1. Ti6CSb2 (P-62m): SevenNet-l3i5 (machine-learned potential) volume 16.3 Å^3/atom
2. V2O (#164): r2SCAN meta-GGA volume 10.4 Å^3/atom
3. Ta2ZrCN2 (P3m1): GGA-PBEsol (remark: without LO-TO splitting) ω_max(Γ) 636 1/cm
4. SiTe (#36), under biaxial strain of -1% in the (010) plane: rVV10 volume 29.1 Å^3/atom
5. InScB2Sb4 (#121): MACE-MPA-0 (machine-learned potential) (remark: doubtful: it relaxed to a cell whose proportions differ from the given one's by over 8%) compression modulus 44 GPa
6. NaYAs2O7 (C2), -2% uniaxial strain along [100]: r2SCAN meta-GGA (remark: doubtful: two programs disagree under PBEsol) shortest As–X distance (X in the first shell) 1.663 Å, longest As–X distance (X = first-shell neighbor) 1.750 Å
7. Sr2Ca2SbBiO (#107), uniaxial [001] strain of -2%: GGA-PBEsol frequency of the lowest Γ-point optical mode (negative values denote imaginary frequencies) 64.13 1/cm
8. ReCrB2 (#38): r2SCAN meta-GGA volume 9.1 Å^3/atom
9. ZnP2 (Pna21): PET-OMat-S+D3(BJ) (machine-learned potential) Voigt–Reuss–Hill shear modulus 42.98 GPa, E_VRH 108.2 GPa, Poisson's ratio (Voigt–Reuss–Hill average) 0.259, polycrystalline longitudinal sound velocity 6.026 km s⁻¹, speed of sound (shear waves, polycrystal) 3.439 km s⁻¹, elastic Debye temperature θD 423.5 K; vs lab value: ZnP2 (P43212): shear modulus 39.3 GPa (by ultrasound, on a single crystal); ZnP2 (α, P41212): Debye temperature 465 K
10. Nb2FeNiSn2 (I-42d): r2SCAN meta-GGA hole effective mass mh* harmonically averaged over directions 1.945 mₑ
11. ordered In0.6Ga0.2Al0.2Sb (#8): BLYP volume 36.1 Å^3/atom
12. CN (#58): GGA-PBEsol volume 6.1 Å^3/atom
13. Ba2SrLa3Ca6 (I4mm), -1.5% biaxial strain in the (110) plane: r2SCAN meta-GGA frequency of the lowest Γ-point optical mode (negative values denote imaginary frequencies) 42.44 1/cm
14. TiGe (P63/mmc): HSE06 hybrid DFT E_f -0.49 eV atom⁻¹
15. KAg2PO3S (#8): SevenNet-l3i5 (machine-learned potential) (remark: without LO-TO splitting) ω_max(Γ) 1044 1/cm
16. Nb3MoRu2 (#65), under biaxial strain of -1.5% in the (001) plane: r2SCAN meta-GGA electronic density of states near the Fermi level (within about 0.2 eV) 0.674 states/eV per atom, total energy per atom referenced to zero strain 9.633 meV per atom, mean in-plane stress σ∥ (positive = tensile) -6.144 GPa
17. Cs5HBrF3 (#8): r²SCAN+D3(BJ)-ATM+SOC (remark: doubtful: it includes the strain energy of another functional's geometry) excess enthalpy over a mechanical mixture of C2/m Cs5HF4 and C2/m Cs5HBr4 33.24 meV per atom
18. K2MnCl5Br (#107): r²SCAN+rVV10 volume 25.1 Å^3/atom
19. TiTaNb4N6 (#187): r2SCAN meta-GGA calculated energy gap 0.00 eV
20. VSi2 (#70): GGA-PBEsol (remark: without LO-TO splitting) ω_max(Γ) 479 1/cm
21. LaHfAs2 (R-3m): r2SCAN meta-GGA cell length a 4.041 Å, c-axis length 20.31 Å, ρ 8.105 g/cm3, average nearest-neighbor distance ⟨dNN⟩ 2.822 Å
22. HfS (#109), (001) plane strained biaxially by -3%, remaining dimensions unchanged: GGA-PBEsol frequency of the lowest Γ-point optical mode (negative values denote imaginary frequencies) 136.7 1/cm
23. Ba2MgInZn2Ga4 (C222), -1.5% biaxial strain in the (001) plane, other dimensions held: r²SCAN+rVV10+SOC (remark: doubtful) electronic density of states near the Fermi level (within about 0.2 eV) 0.394 states/eV per atom
24. Li6S2Se (#139): r²SCAN+D3(BJ) calculated smallest direct gap 3.934 eV